Formula & Space group & System & Method & Remark & Result & measured \\
\hline
Fe3S4 & F-43m, No. 216 & - & PBEsol & - & mass density 4.985 g cm⁻³; average nearest-neighbor distance 2.101 Å; unit cell dimension a 9.238 Å; average of the 4 shortest interatomic distances from the S site 2.230 Å & Fe3S4 (greigite, Fd-3m): density 4 g/cm³ \\
Cu5Mn & P2/m, No. 10 & - & PBEsol & - & computed band-gap energy 0.00 eV & - \\
Al5InN6 & Cm, No. 8 & ε_biax = +2.4% in the (100) plane & PBEsol & doubtful & harmonic average of the effective mass of holes over crystal directions 0.797 m_0 & - \\
MnP & P63/mmc & - & LAK & - & computed band-gap energy 0.00 eV & MnP (Pnma): band gap 0 eV (a metal, no gap) \\